r²SCAN gives hexagonal tungsten silicide (P6222, no. 180) (+0.5% strain applied along the [1-100] axis) a cell volume per atom of 13.4 Å³ per atom. Experiment gives unstrained WSi2 (I4/mmm) a volume of 13.48 Å³/atom (diffraction).

PBEsol+D3 gives AuIn2 (Fm-3m, no. 225) a cell volume per atom of 22.5 Å³ per atom. Experimentally, it has a volume of 22.91 Å³/atom (diffraction).

LDA gives MgZr4Zn (P4/mmm, no. 123) (remark: doubtful: it relaxed to a cell whose proportions differ from the given one's by over 8%) a formation enthalpy of -0.09 eV atom⁻¹.

r²SCAN gives Tl2Li3I5 (C2/m, no. 12) a formation enthalpy of -1.24 eV atom⁻¹.

r²SCAN gives CuY3N2S2 (P-4m2, no. 115) a softest optical mode frequency at q = 0 (negative if unstable) of 49.43 cm^-1.

r²SCAN gives Ti6Al2O (P-3m1, no. 164) a formation enthalpy of -0.93 eV atom⁻¹.

SCAN+rVV10 gives rhombohedral graphite (carbon) (R-3m, no. 166) a cell volume per atom of 8.7 Å³ per atom. As measured, it has a volume of 8.74 Å³/atom (diffraction).

HSE06 predicts that Ta3Mo5 (C2, no. 5) has a calculated energy band gap of 0.00 eV.